DFT results

r2SCAN run on VMoSr4O8 (space group Cmmm), neutral v_Sr (site 1 of 2), 28-atom supercell finished: electronic density of states near the Fermi level (within about 0.4 eV) = 0.220 states/eV per atom, spin polarization around the Fermi energy = 74.20 %, M_tot per cell = 3.568 μ_B, largest local spin magnetic moment μ_spin = 1.132 μ_B
PET-MAD-S 1.6 (machine-learned potential) run on In2Se5 (space group I4/m) finished: ΔH_f = -0.45 eV atom⁻¹
HSEsol run on Ta2Ge (space group Pnma), (100) surface, 13.6 Å film finished: theoretical VBM–CBM gap = 0.00 eV [measured: bulk Ta2Ge (phase not stated): band gap = 0 eV (a metal, no gap)]
PBEsol+U run on WBa2O5 (space group Pnma), Co_W, 1/4 substitution finished: M_tot per cell = 3 μ_B, largest local spin magnetic moment μ_spin = 1.720 μ_B
r²SCAN+rVV10 run on Al2W5C3 (space group R-3m), Mo_W (site 3 of 3), 1/20 substitution (remark: doubtful: the cells may differ in a second way, such as a distortion that only some of them made, so their differences needn't come from the stated change) finished: electronic density of states near the Fermi level (within about 0.4 eV) = 0.567 states/eV per atom
PBEsol run on alpha-UO3 (space group P-3m1), Cl_O (2-fold site), 1/27 substitution finished: M_tot per cell = 1 μ_B, largest local spin magnetic moment μ_spin = 0.232 μ_B
HSE06 run on InAuYb(10-10) surface (space group P-62m), 6.7 Å thick film (remark: doubtful) finished: electronic density of states near the Fermi level (within about 0.2 eV) = 0.480 states/eV per atom
r2SCAN run on NbInO4 (space group P2/c) finished: calculated density = 6.201 g cm⁻³, mean NN distance = 1.955 Å, lattice constant a = 4.863 Å, unit-cell parameter b = 5.803 Å, unit-cell parameter c = 5.158 Å, ∠(a, c) of the conventional cell = 91.02 degrees [measured: a = 4.843, b = 5.771, c = 5.149 Å (powder X-ray diffraction at ambient conditions, on the paper's own axes)]
AM05 run on YSeO3F (space group P2_1/m), As_O (3-fold site), x_As = 16.7% finished: theoretical width of the largest electronic gap close to E_F = 1.929 eV, theoretical energy of the lowest unoccupied state relative to the highest occupied state = 0.000 eV
PBEsol run on fluorite-type PtSn2 (space group Fm-3m, no. 225), Re-for-Sn substitution, 1 in 16 (remark: doubtful) finished: substitution energy = 3.07 eV
r2SCAN run on Mo2CoNi (space group I4/mmm), (100) surface, 7.4 Å film finished: surface energy σ = 2.88 J/m2
r²SCAN+D3(BJ)-ATM run on CsHO (space group Cmc2_1) finished: theoretical VBM–CBM gap = 4.51 eV
PBEsol run on AuCaSb (space group P6_3mc) finished: mean atomic volume = 23.7 Å3/atom [measured: AuCaSb (P63/mmc): volume = 23.85 Å³/atom (diffraction)]
PET-OMat-S (machine-learned potential) run on SiGe2N4(010) surface (space group P2_1/m), 7.6 Å thick film finished: surface energy σ = 2.16 J/m2
rMS-RPBEl run on WNbCN (space group Cm), neutral O_i, 24-atom supercell finished: electronic density of states near the Fermi level (within about 0.4 eV) = 0.202 states/eV per atom
r²SCAN+D4 run on InAg2BS4(100) surface (space group I-4), 11.1 Å thick film finished: surface energy σ = 0.83 J/m2
r2SCAN run on 3R-AlCuO2(11-20) surface, 5.7 Å thick film finished: surface energy σ = 1.46 J/m2
RS-DDH run on InBi2S4Cl (space group C2/m), Si_Bi, 1/6 substitution finished: theoretical width of the largest electronic gap close to E_F = 1.445 eV, theoretical energy of the lowest unoccupied state relative to the highest occupied state = 1.445 eV, M_tot per cell = 1 μ_B, largest local spin magnetic moment μ_spin = 0.272 μ_B
PBEsol run on GaB4P5 (space group R3m), neutral V_B (site 3 of 4), relative to the pure elements, supercell of 40 atoms finished: defect formation enthalpy ΔH_f = 3.11 eV
optB88-vdW run on Zr2MoHfSe8 (space group C2/m) finished: electronic density of states near the Fermi level (within about 0.4 eV) = 0.496 states/eV per atom
r²SCAN+SOC run on GaRu2Sc2Hf (space group I4/mmm) finished: ΔH_f = -0.72 eV atom⁻¹
SevenNet-l3i5 (machine-learned potential) run on Cd3S2Te (space group Imm2) finished: mean atomic volume = 29.2 Å3/atom
PBEsol run on Ta2Ni3PdAu2 (space group C222) finished: electronic density of states near the Fermi level (within about 0.4 eV) = 0.722 states/eV per atom, polycrystalline shear modulus in the Voigt-Reuss-Hill approximation = 69.45 GPa, VRH-averaged elastic modulus E = 189.4 GPa, Γ-point frequency of the computational cell's topmost phonon branch = 221.7 1/cm, enthalpy of mixing ΔH_mix from the I4/mmm end members TaPd2Au and TaNi2Au = 27.93 meV/atom, ν_VRH = 0.363
PBEsol run on In2SrBa2As4 (space group P-1), neutral V_Ba, relative to the pure elements, supercell of 36 atoms finished: defect formation enthalpy ΔH_f = 3.65 eV
HSE06 run on Sn2CdPbTe4 (space group P2/m), neutral V_Pb, 32-atom supercell finished: theoretical energy of the lowest unoccupied state relative to the highest occupied state = 0.000 eV
PET-OMat-S (machine-learned potential) run on HfRhGe (space group P-62m) finished: mean atomic volume = 16.6 Å3/atom
PBEsol run on WV9(010) surface (space group P2_1/m), 6.3 Å thick film finished: surface energy σ = 2.83 J/m2
HSE06 run on ordered ZrSe1.5Te0.5, neutral V_Se (site 3 of 3) in a sheet, relative to the pure elements, supercell of 24 atoms (remark: doubtful: it includes the strain energy of another functional's geometry) finished: defect formation enthalpy ΔH_f = 3.13 eV
r2SCAN run on Al3CuMg3Ge2 (space group P31m), Bi_Ge, 1/6 substitution finished: substitution energy = 1.04 eV
HISS run on GaCd2AgSe4(100) surface (space group I-42m), 6.0 Å thick film finished: theoretical E_g^dir = 2.478 eV [measured: bulk GaCd2AgSe4 (Pmn21): band gap = 1.7 eV (293 K, optical absorption edge)]
HSE06 run on Y3PSe2(10-10) surface (space group P-3m1), 13.8 Å thick film finished: theoretical VBM–CBM gap = 0.00 eV
r²SCAN+SOC run on Ti2NAs (space group P63/mmc), neutral N vacancy, 32-atom cell, from the pure elements (remark: doubtful: it includes the strain energy of another functional's geometry) finished: defect formation enthalpy ΔH_f = 4.57 eV